Computed values

With r²SCAN, we obtain for substitutional Mn on the Ir site (Mn_Ir) (next to 12 Ir) in Ir₇Ni (Fm-3m) (1-in-28 replacement) a lattice constant a of 7.628 Å, a mean distance from the doped site to its 12 nearest neighbours of 2.700 Å and a change in volume per atom of -0.235 %.
With r²SCAN, we obtain for substitutional Cd on the Pb site (Cd_Pb) (next to 2 S, 1 Se and 3 Te) in Pb₈S₃SeTe₄ (R-3m) (1-in-16 replacement) a lattice constant a of 8.856 Å, a lattice constant c of 21.62 Å, a mean distance from the doped site to its 6 nearest neighbours of 2.991 Å and a change in volume per atom of -0.932 %.
Calculations on substitutional Zn on the Pd site (Zn_Pd) in TiPdAu₆ (C2/m) (1-in-4 replacement) with r²SCAN yield a lattice constant a of 8.974 Å, a lattice constant b of 4.086 Å, a lattice constant c of 8.309 Å, a mean distance from the doped site to its 12 nearest neighbours of 2.879 Å and a change in volume per atom of -0.096 %.
With HSE, we obtain for substitutional Pb on the Sn site (Pb_Sn) in Sr₂SnO₄ (Cmce) (1-in-4 replacement) a lattice constant a of 5.786 Å, a lattice constant b of 12.56 Å, a lattice constant c of 5.849 Å and a change in volume per atom of 2.502 %.
Calculations on substitutional Se on the Cl site (Se_Cl) in a sheet of OsO₂Cl₂ (1-in-8 replacement) with GGA-PBEsol yield a lattice constant a of 3.690 Å, a height between the outermost atoms of 5.367 Å, a mean distance from the doped site to its nearest neighbour of 2.166 Å and a change in area per atom of -0.194 %.
With r²SCAN, we obtain for AgZnPS₄ (I-4) a lattice constant a of 5.784 Å and a lattice constant c of 9.274 Å.
Calculations on Mg₇ReC₁₂ (Cm) (far configuration) with r²SCAN yield a lattice constant a of 10.46 Å, a lattice constant b of 14.52 Å, a lattice constant c of 8.344 Å and a shortest distance between the two Re atoms of 3.835 Å.
Calculations on GdScO₃ (Pnma) with GGA-PBEsol yield a lattice constant a of 5.716 Å, a lattice constant b of 7.900 Å, a lattice constant c of 5.446 Å, a density of 6.758 g/cm³, a mean distance to the nearest neighbour of 2.115 Å and a mean distance from Gd to its 8 nearest neighbours of 2.495 Å. As measured, it has a = 5.481, c = 7.929 Å (orthorhombic perovskite, Pbnm setting, on the paper's own axes) and a density of 6.638 g/cm³ (perovskite, from unit-cell volume).